{"formula": "VNbCrO6", "sg": "P4_2nm", "xc": "r2SCAN+U", "maximum local magnetic moment [Bohr magnetons]": 2.39, "volume magnetization μ0M [T]": 0.49, "energy change from FM to the most stable non-FM ordering [meV per magnetic atom]": 13}
{"formula": "BaFeO3", "sg": "I4/mmm", "xc": "r2SCAN", "maximum local magnetic moment [Bohr magnetons]": 3.15, "volume magnetization μ0M [T]": 0.75, "magnitude of the spin polarization at the Fermi level [%]": 90, "measured": "BaFeO3 (cubic perovskite, Pm-3m): saturation moment per atom = 0.7 μB (powder, in a saturating field, magnetisation)"}
{"formula": "spinel cobalt chromite", "sg": "Fd-3m", "xc": "PBE", "maximum local magnetic moment [Bohr magnetons]": 2.35, "volume magnetization μ0M [T]": 0.48, "energy change from FM to the most stable non-FM ordering [meV per magnetic atom]": -144, "measured": "saturation moment per atom = 0.0257 μB (spinel)"}
{"formula": "Pd3Fe", "sg": "Pmmn", "xc": "r2SCAN", "maximum local magnetic moment [Bohr magnetons]": 3.54, "volume magnetization μ0M [T]": 0.86, "magnitude of the spin polarization at the Fermi level [%]": 31, "energy change from FM to the most stable non-FM ordering [meV per magnetic atom]": 97.9, "measured": "Pd3Fe (Cu3Au type, Pm-3m): saturation moment per atom = 1.1 μB (atomically ordered, low temperature); Pd3Fe (Pm-3m): ordered moment = 3 μB (for Fe, neutron diffraction)"}